DFT results

tetragonal potassium tetrabromopalladate (#123) was studied in DFT (PBEsol) (remark: doubtful), where its mean high-frequency relative permittivity equals 3.195 and its long-wavelength refractive index n<sub>∞</sub> averaged over polarisation directions equals 1.787.

Within DFT-LDA, cubic cadmium telluride (#216) (remark: doubtful) is found to have a mean high-frequency relative permittivity of 10.10 and a long-wavelength refractive index n<sub>∞</sub> averaged over polarisation directions of 3.178. In experiments on CdTe (F-43m), the electronic permittivity is 7.2 (zincblende, 300 K) and the refractive index is 2.7 (mid-IR optics).

bismuthinite (bismuth(III) sulfide) was studied in r2SCAN meta-GGA, where its mean high-frequency relative permittivity equals 10.95 and its long-wavelength refractive index n<sub>∞</sub> averaged over polarisation directions equals 3.309. Experiment gives it an electronic permittivity of 10.9 (orthorhombic).

Within DFT (PBEsol), trigonal Al<sub>6</sub>Sb<sub>5</sub>As (#157) (remark: doubtful) is found to have a mean high-frequency relative permittivity of 11.50.

Within DFT (PBEsol), cubic calcium titanium oxide is found to have a mean high-frequency relative permittivity of 6.319. When CaTiO3 (perovskite, Pnma) is measured, the electronic permittivity is 6.3.

Within DFT (PBEsol), monoclinic SnGe<sub>5</sub>N<sub>8</sub> (#6) is found to have a mean high-frequency relative permittivity of 5.502 and a long-wavelength refractive index n<sub>∞</sub> averaged over polarisation directions of 2.346.

Zr3Si3N8 (Pm) was studied in r2SCAN meta-GGA, where its mean high-frequency relative permittivity equals 5.590 and its long-wavelength refractive index n<sub>∞</sub> averaged over polarisation directions equals 2.364.

Within DFT (PBEsol), tetragonal BTO (#99) is found to have a mean high-frequency relative permittivity of 5.877 and a long-wavelength refractive index n<sub>∞</sub> averaged over polarisation directions of 2.424. Experimentally, BaTiO3 (P4mm) has an electronic permittivity of 5.3 (tetragonal perovskite, single crystal, ellipsometry) and a refractive index of 2.4 (perovskite).

Within DFT (PBE), CsKAgGaF6 (F-43m) is found to have a mean high-frequency relative permittivity of 2.458, a long-wavelength refractive index n<sub>∞</sub> averaged over polarisation directions of 1.568 and a birefringence (n<sub>e</sub> − n<sub>o</sub>) of 0.000.

Within DFT (PBE), rhombohedral zinc silicon nitride (#160) (remark: doubtful) is found to have a mean high-frequency relative permittivity of 6.271.

trigonal ScInGaN<sub>3</sub> (#156) was studied in DFT-LDA, where its mean high-frequency relative permittivity equals 9.441 and its long-wavelength refractive index n<sub>∞</sub> averaged over polarisation directions equals 3.073.

Within r2SCAN+D3(BJ)-ATM, Na₄SeSO₈ (No. 22) is found to have a mean high-frequency relative permittivity of 2.288 and a long-wavelength refractive index n<sub>∞</sub> averaged over polarisation directions of 1.513.

tetragonal Li<sub>2</sub>HgI<sub>4</sub> (#111) was studied in DFT (PBE), where its mean high-frequency relative permittivity equals 4.142 and its long-wavelength refractive index n<sub>∞</sub> averaged over polarisation directions equals 2.035.

monoclinic tellurium trioxide (#12) was studied in PBE+D3(BJ), where its mean high-frequency relative permittivity equals 3.702 and its long-wavelength refractive index n<sub>∞</sub> averaged over polarisation directions equals 1.924.

Within PBE+U, HfZr3O8 (Amm2) is found to have a mean high-frequency relative permittivity of 5.425 and a long-wavelength refractive index n<sub>∞</sub> averaged over polarisation directions of 2.329.

rhombohedral CsRbPtCl<sub>3</sub>Br<sub>3</sub> (#160) was studied in AM05, where its mean high-frequency relative permittivity equals 3.255.

vacancy-ordered double perovskite cesium hexabromotellurate was studied in DFT (PBEsol), where its mean high-frequency relative permittivity equals 4.231, its long-wavelength refractive index n<sub>∞</sub> averaged over polarisation directions equals 2.057 and its birefringence (n<sub>e</sub> − n<sub>o</sub>) equals 0.000.

Ti2Si2N4SO (Cm) was studied in DFT (PBE), where its mean high-frequency relative permittivity equals 6.593.

cubic BaSrZrTiO<sub>6</sub> (#216) was studied in DFT (PBEsol), where its mean high-frequency relative permittivity equals 5.508, its long-wavelength refractive index n<sub>∞</sub> averaged over polarisation directions equals 2.347 and its birefringence (n<sub>e</sub> − n<sub>o</sub>) equals 0.000.

monoclinic zirconium trisulfide (#11) was studied in PBE+D3(BJ) (remark: doubtful), where its mean high-frequency relative permittivity equals 8.022 and its long-wavelength refractive index n<sub>∞</sub> averaged over polarisation directions equals 2.832.

cubic Li<sub>2</sub>CdCl<sub>4</sub> (#227) was studied in DFT (PBEsol), where its mean high-frequency relative permittivity equals 3.245, its long-wavelength refractive index n<sub>∞</sub> averaged over polarisation directions equals 1.802 and its birefringence (n<sub>e</sub> − n<sub>o</sub>) equals 0.000.

Zn₄SSeTe₂ (Amm2, No. 38) was studied in DFT (PBE) (remark: doubtful), where its mean high-frequency relative permittivity equals 8.137.

M'-yttrium tantalate was studied in DFT (PBEsol), where its mean high-frequency relative permittivity equals 4.723 and its long-wavelength refractive index n<sub>∞</sub> averaged over polarisation directions equals 2.173.

Ba2PbO4 (Pbam) was studied in DFT (PBE), where its mean high-frequency relative permittivity equals 5.022 and its long-wavelength refractive index n<sub>∞</sub> averaged over polarisation directions equals 2.241.

Within DFT (PBE), Al2MgO4 spinel (Fd-3m) is found to have a mean high-frequency relative permittivity of 3.069, a long-wavelength refractive index n<sub>∞</sub> averaged over polarisation directions of 1.752 and a birefringence (n<sub>e</sub> − n<sub>o</sub>) of 0.000. Measurements on Al2MgO4 (Fd-3m) find an electronic permittivity of 3 (from n squared) and a refractive index of 1.723 (spinel, at 589 nm).

wolframite-type scandium tantalate was studied in DFT (PBE), where its mean high-frequency relative permittivity equals 5.078 and its long-wavelength refractive index n<sub>∞</sub> averaged over polarisation directions equals 2.253.

Within DFT-LDA, Cs2PdF6 (Fm-3m) is found to have a mean high-frequency relative permittivity of 2.399, a long-wavelength refractive index n<sub>∞</sub> averaged over polarisation directions of 1.549 and a birefringence (n<sub>e</sub> − n<sub>o</sub>) of 0.000.

Within DFT (PBE), trigonal Mg<sub>2</sub>CdZnO<sub>4</sub> (#156) (remark: doubtful) is found to have a mean high-frequency relative permittivity of 4.232 and a long-wavelength refractive index n<sub>∞</sub> averaged over polarisation directions of 2.057.

Within DFT (PBEsol), rhombohedral Mg<sub>6</sub>AsP<sub>2</sub>Br<sub>3</sub> (#155) (remark: doubtful) is found to have a mean high-frequency relative permittivity of 6.285 and a long-wavelength refractive index n<sub>∞</sub> averaged over polarisation directions of 2.507.

Ca2ZrHfO6 (Fm-3m) was studied in DFT (PBEsol), where its mean high-frequency relative permittivity equals 4.581, its long-wavelength refractive index n<sub>∞</sub> averaged over polarisation directions equals 2.140 and its birefringence (n<sub>e</sub> − n<sub>o</sub>) equals 0.000.

InGaAl2N4 (Pm) was studied in DFT (PBE), where its mean high-frequency relative permittivity equals 5.695 and its long-wavelength refractive index n<sub>∞</sub> averaged over polarisation directions equals 2.386.

Within DFT (PBEsol), Li4Si2PN3 (Amm2) is found to have a mean high-frequency relative permittivity of 5.102.